Calculated properties

formula, space group, system, method, remark, volume [Å³/atom], experiment
Fe4AlGe3, Im-3m, -, HSE06, -, 11.2, -
In3GaPAs3, "Amm2, orthorhombic", -, r2SCAN, -, 26.3, -
BaFe2PAs, "I4mm, tetragonal", -0.75% uniaxial strain along [100], r2SCAN+rVV10, -, 18.3, -
NbTaB2, "Pmc2_1, orthorhombic", -, HSE06, -, 11.2, -
Ti2N2O, Cmc21, -, r2SCAN, -, 16.4, -
LiGaF4, "Cmmm, orthorhombic", -, PET-MAD-S 1.6 (machine-learned potential), -, 10.4, -
BaAuNiAs2, "I-4m2, tetragonal", -, r2SCAN, -, 21.9, -
Zn2STe, "P3m1, trigonal", -1.2% biaxial strain in the (11-20) plane, Stillinger-Weber (force field), -, 23.9, -
Rb2CdF4, "I4/mmm, tetragonal", -0.8% biaxial strain in the (001) plane, LDA, -, 17.8, -
rock-salt BaO, Fm-3m, +2.4% uniaxial strain along [001], r2SCAN, -, 21.6, -
SrBa3S4, "Cmmm, orthorhombic", -, PBEsol, -, 30.6, -
3R-CuAlO2, -, -, PBEsol, -, 9.9, volume = 10.04 Å³/atom (diffraction)
HfNb5Pd2, "Immm, orthorhombic", -, r2SCAN+SOC, -, 17.5, -
MgSiO3 post-perovskite, "Cmcm, orthorhombic", -1% uniaxial strain along [010], rigid-ion Morse (force field), -, 8.6, unstrained MgSiO3 (Pbca): volume = 10.39 Å³/atom (diffraction)
HfW2VC4, "I4/mmm, tetragonal", -, r2SCAN, -, 10.5, -
LuZr3N4, Cmmm, -, revTPSS, -, 12.0, -
PdO2, "P6_3mc, hexagonal", +0.5% biaxial strain in the (0001) plane, rev-vdW-DF2, -, 11.6, -
Sn5Ge2Si3, "R3m, rhombohedral", -, PBEsol, -, 27.6, -
ScAlN2, "R-3m, rhombohedral", +3% biaxial strain in the (0001) plane, PBEsol, -, 10.2, -
Cu2Ga2Te3Se, "C2, monoclinic", -, r2SCAN, -, 25.9, -
WC-type ZrSe, -, -, HSE06, -, 19.7, -
Co6Zn3Sn2Pb, "Immm, orthorhombic", -, HSE06, "doubtful: the cells may differ in a second way, such as a distortion that only some of them made, so their differences needn't come from the stated change", 15.6, -
La6N4SeS, "C2/m, monoclinic", -, LDA, -, 20.3, -
FrCs2K3Br6, "C2/m, monoclinic", -, r2SCAN+rVV10, -, 41.0, -
RhCu2Al2, "Cm, monoclinic", -, PBEsol, -, 12.9, -
TiS2, "P4_2/mnm, tetragonal", -, LDA, -, 18.4, TiS2 (C2/m): volume = 39.12 Å³/atom (diffraction)
InAl2P2As, "I-4m2, tetragonal", -, PET-OMat-S (machine-learned potential), -, 23.5, -
KBrF6, "R-3, rhombohedral", -, rMS-RPBEl, doubtful, 18.9, -
CdHgZn2S4, P3m1, -, PBEsol, -, 22.0, -
AlGa3N2P2, "P3m1, trigonal", -, r2SCAN, -, 15.6, -
LiNbO3, "P4mm, tetragonal", -, r2SCAN, -, 12.5, LiNbO3 (R3c): volume = 10.55 Å³/atom (diffraction)
K2Na2TiTe4, "C222, orthorhombic", -, HISS, -, 42.1, -